Calculated properties

When a sheet of AlSe (C2/m) (5 layers) is calculated with LDA, the VBM depth below vacuum is 5.04 eV.

We ran PBE+D4 on the (110) surface of AlN (Fm-3m) (17.2 Å film) and found that its VBM depth below vacuum is 4.53 eV. Experiment gives AlN (P63mc) an ionisation energy of 9.5 eV (air-exposed epitaxial film, unchanged after sputter and anneal, synchrotron ARUPS).

When a (10-10)-oriented surface of indium mononitride (InN) (9.2 Å film) is calculated with r2SCAN, the VBM depth below vacuum is 5.21 eV.

When the (001) surface of keatite (SiO2) (P43212) (9.1 Å film) is calculated with PBEsol, the VBM depth below vacuum is 7.82 eV. As measured, SiO2 (amorphous) has an ionisation energy of 9.4 eV.

When delafossite copper indium oxide (11-20) (R-3m) (5.0 Å film) is calculated with HSE06, the VBM depth below vacuum is 5.24 eV.

When a (001)-oriented surface of iron pyrite (FeS2) (10.7 Å film) is calculated with PBEsol (remark: doubtful), the VBM depth below vacuum is 5.02 eV.

We ran PBEsol+D3(BJ) on InAl2As3 (010) (Imm2) (12.4 Å film) and found that its VBM depth below vacuum is 5.16 eV.

When Y2ScInN4 (11-20) (R3m) (6.7 Å film) is calculated with LDA, the VBM depth below vacuum is 3.61 eV.

When an atomically thin sheet of gallium monotelluride (GaTe) (R3m) (2 layers) is calculated with PBE+D3(BJ) (remark: doubtful), the VBM depth below vacuum is 4.88 eV. When GaTe (C2/m) is measured, the ionisation energy is 4.95 eV.

We ran HSE06@PBE on CdZnSeTe (11-20) (R3m) (4.3 Å film) and found that its VBM depth below vacuum is 6.11 eV.

We ran r2SCAN on Ge7Si (001) (C2/m) (8.0 Å film, hydrogen-capped) and found that its VBM depth below vacuum is 4.65 eV.

When a sheet of PbHgSeTe (P63mc) (1 layer) is calculated with LAK (remark: doubtful), the VBM depth below vacuum is 5.95 eV.

When rh-indium sesquioxide (10-11) (9.2 Å film) is calculated with PBEsol, the VBM depth below vacuum is 6.68 eV. As measured, In2O3 (Ia-3) has an ionisation energy of 8.15 eV.

We ran HSE03 on an atomically thin sheet of SnGeSe4 and found that its VBM depth below vacuum is 6.13 eV.

When 3C-carborundum (110) (F-43m) (10.8 Å film, hydrogen-capped) is calculated with r2SCAN, the VBM depth below vacuum is 5.28 eV.

When an atomically thin sheet of antimony(III) selenide (Sb2Se3) (Pnma) (3 layers) is calculated with HSE03, the VBM depth below vacuum is 5.25 eV. When Sb2Se3 (orthorhombic, Pbnm setting, Pnma) is measured, the ionisation energy is 5.13 eV ((100) face, XPS valence band edge and secondary electron cut-off).

We ran PBE on beta-trisilicon tetranitride (0001) (5.9 Å film) and found that its VBM depth below vacuum is 6.14 eV.

When an atomically thin sheet of Bi4Sb2S9 is calculated with vdW-DF-C09, the VBM depth below vacuum is 6.08 eV.

We ran r2SCAN+rVV10 on PbCdSSe (11-20) (R3m) (4.2 Å film) and found that its VBM depth below vacuum is 5.31 eV.

When an atomically thin sheet of zinc(II) chloride (ZnCl2) (R-3m) (4 layers) is calculated with rev-vdW-DF2, the VBM depth below vacuum is 7.94 eV.

We ran PBEsol on CsKPtCl3Br3 (11-20) (R3m) (15.0 Å film) and found that its VBM depth below vacuum is 6.51 eV.

We ran LDA on an atomically thin sheet of InGaSSe (R3m) (2 layers) (remark: doubtful) and found that its VBM depth below vacuum is 5.64 eV.

We ran HSE06 on an atomically thin sheet of Pt4Tl2Bi3I3 (Cm) (1 layer) (remark: doubtful) and found that its VBM depth below vacuum is 5.26 eV.

We ran PBEsol on alpha-copper indium selenide (110) (4.1 Å film) and found that its VBM depth below vacuum is 5.32 eV. As measured, CuInSe2 (I-42d) has an ionisation energy of 5.65 eV (single crystal, (011) face, photoelectron spectroscopy).

We ran PBEsol on a (001)-oriented film of zirconium orthogermanate (ZrGeO4) (about 11 Å thick) and found that its VBM depth below vacuum is 7.54 eV.

We ran LDA on a (10-10)-oriented film of MgCd2Zn3O6 (about 10 Å thick ({11-20} on the underlying hexagonal axes)) and found that its VBM depth below vacuum is 6.20 eV.

When a sheet of Ga6Se5S is calculated with HSE06@PBE (remark: doubtful), the VBM depth below vacuum is 6.25 eV.

When a (10-10)-oriented film of zinc telluride (ZnTe) (about 11 Å thick, with O for the outermost Te) is calculated with PBE, the VBM depth below vacuum is 5.13 eV.

When an atomically thin sheet of boron monophosphide (BP) (P-6m2) (1 layer) is calculated with r2SCAN, the VBM depth below vacuum is 5.27 eV.

When NaInTe2 (101) (I4/mcm) (8.1 Å film) is calculated with PBE0@PBE, the VBM depth below vacuum is 5.76 eV.

When tetragonal silver indium disulfide (110) (8.4 Å film) is calculated with HSE06@PBE, the VBM depth below vacuum is 6.66 eV.

When CdHgTe2 (11-20) (R3m) (9.4 Å film) is calculated with rSCAN, the VBM depth below vacuum is 5.42 eV.